DFT results

With MACE-MPA-0 (machine-learned potential), we obtain for GaAlAsSb (No. 160) (+0.8% biaxial strain in the (0001) plane) an energy relative to the unstrained cell of 1.274 meV/atom and a mean in-plane stress, positive in tension of 0.955 GPa.

With PBE, we obtain for MnZnO2 (No. 26) (-2% biaxial strain in the (001) plane) (remark: doubtful) a density of states within about 0.2 eV of the Fermi level of 0.064 states/eV per atom and a spin polarisation near the Fermi level of 74.82 %.

With LDA, we obtain for NaCl-type tin selenide a volume of 26.4 Å³/atom. Experiment gives SnSe (Fm-3m) a volume of 27.27 Å³/atom (diffraction).

Calculations on Ti2PdZn (No. 123) (+2% biaxial strain in the (001) plane) with PBE yield a volume of 15.9 Å³/atom.

With PET-OMat-S (machine-learned potential), we obtain for NiAl6 (I4/mmm) a volume of 15.1 Å³/atom.

With PET-OMAD-S (machine-learned potential), we obtain for copper indium oxide (CuInO2) (No. 160) (+1.5% uniaxial strain along [11-20]) a volume of 13.4 Å³/atom. Experimentally, unstrained CuInO2 (R-3m) has a volume of 13.60 Å³/atom (diffraction).

Calculations on hexagonal InGaO3 (No. 194) (+2% biaxial strain in the (0001) plane) with rev-vdW-DF2 yield a mean electron mass of 0.18 m_e.

With PBEsol, we obtain for Al3PAs2 (No. 44) (-1% uniaxial strain along [010]) a volume of 22.0 Å³/atom.

With GLLB-SC, we obtain for CdBe3F8 (C2/m) a mean electron mass of 0.73 m_e.

Calculations on lithium oxide (Li2O) (No. 225) with GW (G0W0@PBE) yield a calculated smallest direct gap of 7.848 eV.

Calculations on CsCl-type cobalt monosilicide with PW91 (remark: doubtful: it includes the strain energy of another functional's geometry) yield an energy relative to the P213 structure of 213.0 meV/atom.

Calculations on ordered CrSe0.5Te0.5 (No. 156) (on the lattice of Mn2SeTe) with PBE yield a mean distance to the nearest neighbour of 2.736 Å and a mean distance from the Cr site to its 7 nearest neighbours of 2.795 Å.